{"formula": "Y₃Ru₃Ga₈", "sg": "C2/m", "xc": "r²SCAN+rVV10", "density of states N(E) averaged over approximately E_F ± 0.4 eV [states/eV per atom]": 0.488}
{"formula": "Ti₂Nb₃Ru₅", "sg": "C2/m", "xc": "HSEsol", "density of states N(E) averaged over approximately E_F ± 0.2 eV [states/eV per atom]": 0.468}
{"formula": "LaYO₂ (11-20)", "sg": "R-3m", "case": "13.4 Å thick layer", "xc": "DFT (r2SCAN)", "γ_surf [J m-2]": 0.88}
{"formula": "Cd₃HgS₂Te₂", "sg": "Amm2", "case": "Ag_Cd (site 1 of 2), on 1 of 12 sublattice sites", "xc": "hybrid DFT (HSE06)", "calculated HOMO-LUMO energy gap ΔE_HL [eV]": 0.000}
{"formula": "ZrFeGa₅", "sg": "P4/mmm", "case": "neutral V_Ga (12-fold site), 28-atom simulation cell, with respect to the elemental phases", "xc": "DFT (r2SCAN)", "defect formation enthalpy ΔH_f [eV]": 0.85}
{"formula": "GaS", "sg": "Pnnm", "experiment": "GaS (beta polytype, hexagonal, P63/mmc): band gap 2.59 eV (77 K)", "xc": "hybrid DFT (HSE06)", "calculated maximum bandgap in the neighbourhood of the Fermi energy [eV]": 2.666, "calculated HOMO-LUMO energy gap ΔE_HL [eV]": 2.666}
{"formula": "LaCO (010)", "sg": "C2/m", "case": "7.9 Å thick layer", "xc": "DFT (r2SCAN)", "calculated minimum direct energy gap [eV]": 3.373}
{"formula": "YMoN₃ (100)", "sg": "Ama2", "case": "11.2 Å thick layer", "xc": "hybrid DFT (HSE06)", "calculated band gap E_g [eV]": 2.52}
{"formula": "Ti₃Fe₄P₄", "sg": "Immm", "xc": "PBEsol+DMFT", "largest screened d-shell local moment in the paramagnetic phase [μB]": 0.229, "maximum short-time (τ = 0) d-shell moment [μB]": 1.683}
{"formula": "tsumoite (BiTe)", "case": "Sr_Bi (site 3 of 3), on 1 of 18 sublattice sites", "xc": "MACE-MPA-0 (machine-learned potential)", "remark": "doubtful: it includes the strain energy of another functional's geometry", "energy of substitution [eV]": -1.01}
{"formula": "BaPtZnIn (11-20)", "sg": "R3m", "case": "9.0 Å thick layer", "xc": "HISS+SOC", "remark": "doubtful", "density of states N(E) averaged over approximately E_F ± 0.2 eV [states/eV per atom]": 0.497}
{"formula": "NbMo₂SSe₅", "case": "neutral Nb_Mo (next to 6 Se) in a sheet, simulation box of 27 atoms", "xc": "DFT (r2SCAN)", "remark": "doubtful", "vacuum work function [eV]": 5.62}
{"formula": "cubic ReO₃", "sg": "Pm-3m", "case": "Br_O, on 1 of 24 sublattice sites", "xc": "SCAN+rVV10", "density of states N(E) averaged over approximately E_F ± 0.4 eV [states/eV per atom]": 0.249}
{"formula": "ScRu2CoGa4", "sg": "R-3m", "case": "(11-20) surface, 4.2 Å film", "xc": "r²SCAN+rVV10", "remark": "doubtful: it includes the strain energy of another functional's geometry", "γ_surf [J m-2]": 1.58}
{"formula": "La₂CuAl₃", "sg": "P6₃/mmc", "xc": "DFT (PBEsol)", "density of states N(E) averaged over approximately E_F ± 0.4 eV [states/eV per atom]": 0.548}
{"formula": "BaHBrCl", "sg": "Pm", "xc": "WC", "calculated band gap E_g [eV]": 4.99}
{"formula": "MgAu2Zn5", "sg": "C2/m", "xc": "DFT (PBEsol)", "average volume per atom [A^3/atom]": 15.9}
{"formula": "In₃GaTeS₃", "sg": "Pm", "case": "Sn_In (next to 1 In and 3 S), x_Sn = 8.33%", "xc": "TM", "calculated maximum bandgap in the neighbourhood of the Fermi energy [eV]": 0.716, "calculated HOMO-LUMO energy gap ΔE_HL [eV]": 0.000}
{"formula": "TlCrBF6", "sg": "P1", "xc": "DFT (r2SCAN)", "magnetic moment [μB per atom]": 0.44}
{"formula": "Ta₂AuAl", "case": "thin (110)-oriented layer, ≈8 Å thick, Al → Ga substitution at the outermost Al sites", "xc": "hybrid DFT (HSE06)", "vacuum work function [eV]": 4.45}
{"formula": "CuAlSTe (010)", "sg": "Cc", "case": "15.9 Å thick layer", "xc": "hybrid DFT (HSE06)", "calculated band gap E_g [eV]": 2.14}
{"formula": "MgYPd₅P₂", "sg": "P4/mmm", "xc": "DFT (r2SCAN)", "elastic modulus C33 [GPa]": 211.0, "elastic modulus C44 [GPa]": 71.80, "polycrystalline Poisson's ratio ν (Hill average)": 0.327, "longitudinal wave velocity of the polycrystalline aggregate [km s⁻¹]": 5.189, "transverse sound velocity v_t of the polycrystalline aggregate [km s⁻¹]": 2.634, "Debye temperature from elastic constants [K]": 350.2}
{"formula": "CuAl2-type AgIn₂", "case": "Ti_In, on 1 of 16 sublattice sites", "xc": "DFT (PBEsol)", "density of states N(E) averaged over approximately E_F ± 0.4 eV [states/eV per atom]": 0.483, "electron spin polarization in an energy window around E_F [%]": 6.76, "net spin magnetisation per cell [μB]": 0.688, "largest on-site spin moment [μB]": 0.611}
{"formula": "AgH₃NBr", "sg": "P2₁/m", "case": "Hg_Ag, on 1 of 8 sublattice sites", "xc": "optB88-vdW", "net spin magnetisation per cell [μB]": 0.984, "largest on-site spin moment [μB]": 0.286}